isotropic Eliashberg theory in r2SCAN run on Hf5N5Sc [C2/m] finished: superconducting transition temperature from isotropic Eliashberg theory = 2.0 K
r²SCAN run on K2Sc2Se3 [R-3m], spin-orbit: if heavy finished: electron-phonon resistivity at room temperature along the direction of highest conductivity = 17.27 μΩ-cm, ratio of the resistivity along the least conductive direction to that along the most conductive = 28.45, electrical resistivity due to phonon scattering at 77 K in the Ziman approximation, using r2SCAN with any correction for spin-orbit interaction = 3.99 μΩ-cm, r2SCAN phonon-limited temperature coefficient of resistivity α at room temperature with any correction for spin-orbit coupling = 0.360 % per K, r2SCAN Drude scattering time τ of electrons at room temperature, including any SOC correction = 25.1 fs, plasma frequency (r2SCAN, with any SOC correction) = 2.77 eV
r2SCAN, quasi-harmonic to first order run on Ni2Os4Sc3 [I4_1/amd] finished: αV/3 at room temperature (r2SCAN) = 7.2 ppm/°C, mean αL (r²SCAN, 300–1000 K) = 7.6 ppm/°C, average Grüneisen parameter at room temperature (r2SCAN) = 1.76, αV BT (300 K, r²SCAN) = 4.49 MPa/K
r²SCAN run on C3TiW3 [Pm-3m] finished: B0 = 343 GPa
r2SCAN+rVV10 run on CoO6WY(3 1 0) surface [Pna2_1], spin polarisation off finished: surface energy γ = 1.4 J m-2
r2SCAN, for the best-conducting or the mean polarisation run on 3R-S2Ta, wavelength: 633, thickness: 10 finished: Epl of the lowest plasmon mode (best-conducting or average polarization) = 1.16 eV, interband onset energy (interband ε₂ = 1, best-conducting or average polarisation) = 1.96 eV
r²SCAN run on BaCd4Li2 [I4/mmm] finished: shear modulus G = 15 GPa, E = 40 GPa
LDA against the same mixture relaxed again run on Cd2Mg3Sr [P6/mmm], compare: mixture finished: ΔE_LDA vs. competing-phase mixture = 5 meV/atom
r²SCAN run on ordered MnGe0.25Si0.75 [P2_1] finished: largest local moment = 2.35 μ_B, magnetic polarization J = 0.98 T, abs(P(EF)) = 51 %, energy change from FM to the most stable non-FM ordering = 50 meV per magnetic atom
r²SCAN run on AlF2H [Cc] finished: magnetic moment = 0.0 μB per atom
r2SCAN+rVV10 run on SbTe3Y2 [P-4m2] finished: E_f = -1.4 eV/atom
r²SCAN run on PdTl [P6_3/mmc] finished: shear modulus G = 14 GPa, E = 40 GPa
r²SCAN run on ZnTa2O6 [Pbcn] finished: volume per atom = 11 Å^3/atom; vs measured: volume 11.32 Å³/atom (diffraction)
HSE06 run on BaIn2Se2 [R-3m], carriers: both finished: smallest HSE06-calculated vertical energy distance from the hole band to the next band near the VB edge = 2.14 eV, larger of the average electron and hole effective masses in HSE06 = 0.44 mₑ
r²SCAN run on Mn2B2H [I41/amd], (103) surface finished: surface energy γ = 1.4 J m-2
HSE06 run on Ca7Nb2O24Ti6 [R32] finished: calculated band gap Eg = 3.8 eV